[G0W0 from PBE] ThOSe in P4/nmm, on the r2SCAN structure: calculated band gap = 1.90 eV [experimental value: band gap 1.65 eV (single crystal, single-crystal optical absorption)]
[r²SCAN] Nb7Au in P4/mmm, 197Au Mössbauer spectrum: quadrupole splitting (Au) = 1.90 mm/s, field gradient Vzz (Au) = 17.9 ×10²¹ V/m², field gradient's asymmetry (Au) = 0.00
[r2SCAN + spin-orbit coupling] Al2IrRhCo2Mn2 in #115: orbital moments (spins along c, Mn) = 0.049 μB, orbital moments (spins along c, Ir) = -0.051 μB, orbital moments (spins along [110], Mn) = 0.048 μB
[r2SCANh] MgCu2-type Pt2Ce (remark: in its own antiferromagnetic order): magnetic moment = 0.00 μB/atom
[r2SCAN with HSE06 band edges] lithium niobium oxide (LiNb3O8) in #63, Ti atom occupying a Nb lattice site (Ti(Nb)), Wyckoff position 4c at (0, 0.26, 0.25), growth conditions giving the defect its lowest formation energy: formation energy with Fermi level in mid gap = 1.05 eV
[r²SCAN] intermetallic TaIrAu in #44, 193Ir Mössbauer parameters: quadrupole splitting (Ir) = -1.93 mm/s, field gradient Vzz (Ir) = -11.7 ×10²¹ V/m², field gradient's asymmetry (Ir) = 0.63
[r2SCAN+U with HSE06's shift] glassy 66.7SiO2·19.3Y2O3·14La2O3 (remark: a learned potential made the glass): calculated Tauc gap = 6.261 eV, refractive index at 633 nm = 1.778
[r²SCAN] hafnium titanium palladium antimonide (HfTi2Pd4Sb4) in #121 (remark: signs depend on the cell's orientation): ions' part of the Pockels coefficient (r41) = -0.50 pm/V, ions' part of the Pockels coefficient (r63) = -0.60 pm/V
[r²SCAN] lithium vanadium oxide (LiV6O13) in #12: spin wave stiffness = 251 meV Å², exchange stiffness = 2.2 pJ/m
[r2SCAN+rVV10] potassium bismuth neptunium sulfide (K3Bi3NpS8) in #166: electrons per atom (filled shells, Np 5f) = 3.9, band centre from the valence band top (filled shells, Np 5f) = -0.71 eV, electrons per atom (filled shells, S 3p) = 4.8, band centre from the valence band top (filled shells, S 3p) = -2.13 eV
[r2SCAN + spin-orbit coupling] CrIrI6 in C2: orbital moments (spins along [0.30 0 1], Cr) = 0.057 μB
[r²SCAN] AuSb2P in Cm, 197Au Mössbauer spectrum: quadrupole splitting (Au) = 1.60 mm/s, field gradient Vzz (Au) = 13.3 ×10²¹ V/m², field gradient's asymmetry (Au) = 0.94
[r²SCAN] ordered PtCd0.5Zn0.5 in #123: field gradient Vzz (Pt) = 14.9 ×10²¹ V/m², field gradient's asymmetry (Pt) = 0.00
[r2SCAN with HSE06 band edges] yttrium molybdenum oxide (Y6MoO12) in #148, Mo interstitial (Mo(i)), growth conditions giving the lowest defect formation energy (remark: further charges may be stable): formation energy with Fermi level at valence band top (charge +2) = -2.64 eV
[r²SCAN] intermetallic Zr3Cu2AuAl3 in #189: field gradient Vzz (Au) = -9.28 ×10²¹ V/m², field gradient's asymmetry (Au) = 0.00, quadrupole coupling size (Au) = 123 MHz, highest NQR line (Au) = 61.4 MHz
[r²SCAN] intermetallic Sr2CaGa2 in #127: field gradient Vzz (Sr) = 5.73 ×10²¹ V/m², field gradient's asymmetry (Sr) = 0.05, quadrupole coupling size (Sr) = 42.2 MHz, highest NQR line (Sr) = 7.04 MHz
[r2SCAN with HSE06 band edges] copper hafnium selenide (Cu2HfSe3) in #12, Gd atom occupying a Cu lattice site (Gd(Cu)), most favourable growth environment for this defect, position 4i, (x, y, z) = (0.29, 0, 0.56): formation energy with Fermi level at valence band top (charge +2) = 0.71 eV, formation energy with Fermi level at valence band top (charge +1) = 1.75 eV
[r²SCAN] GaPO3S in P1, at 600 K: lattice thermal conductivity = 4.4 W/(m K), isotopically pure lattice thermal conductivity = 4.4 W/(m K), lattice thermal conductivity in 100 nm grains = 3.3 W/(m K), lattice thermal diffusivity = 2.0 mm²/s, heat capacity weighted anharmonic linewidth percent of frequency = 3.0
[r²SCAN] gold gallium oxide (AuGaO2) in #166: field gradient Vzz (Au) = -17.1 ×10²¹ V/m², field gradient's asymmetry (Au) = 0.00, quadrupole coupling size (Au) = 226 MHz, highest NQR line (Au) = 113 MHz
[r2SCAN + spin-orbit coupling] TlCrSe2O8 in #147: magnetic anisotropy constant = 0.016 MJ/m³, magnetic anisotropy energy = 0.018 meV per magnetic atom
[r²SCAN] lithium silver uranium nitride (Li6AgU2N6) in #163: volume = 11.2 Å³/atom
[r2SCAN + spin-orbit coupling] intermetallic CoNi4Cu in #123: magnetic anisotropy constant = 0.23 MJ/m³, magnetic anisotropy energy = 0.018 meV per magnetic atom, magnetic anisotropy field = 0.67 T, magnetic hardness parameter = 0.63, bound on the energy product = 140 kJ/m³
[r²SCAN] lanthanum nickel tin phosphide (LaNi2SnP) in #129: elastic constant (C44) = 23.0 GPa
[r²SCAN] FeAg2GeS4 in #82: rms displacement along one axis at 298 K (Ag) = 0.168 Å, rms displacement along one axis at 298 K (Fe) = 0.112 Å, rms displacement along one axis at 298 K (Ge) = 0.100 Å, rms displacement along one axis at 298 K (S) = 0.116 Å